DFT results

LaCuOSe (P4/nmm) by revPBE => lattice constant a 4.103 Å, lattice constant c 8.958 Å [expt.: a = 4.067, c = 8.801 Å]
PrCOB (Cm) by PBE+D3 => lattice constant a 8.141 Å, lattice constant b 16.025 Å, lattice constant c 3.614 Å, cell angle β 101.32 degrees [expt.: a = 8.135, b = 16.067, c = 3.602 Å (295 K, powder XRD, on the paper's own axes)]